{"formula": "zinc oxide (ZnO)", "sg": "F-43m", "xc": "DFT (PBEsol)", "volume per atom [Å3/atom]": 12, "experiment": "ZnO (P63mc): volume 11.90 Å³/atom (293 K, diffraction)"}
{"formula": "fluorite-type PtAl2", "sg": "Fm-3m", "xc": "HSE12s", "volume per atom [Å3/atom]": 17, "experiment": "volume 17.20 Å³/atom (diffraction)"}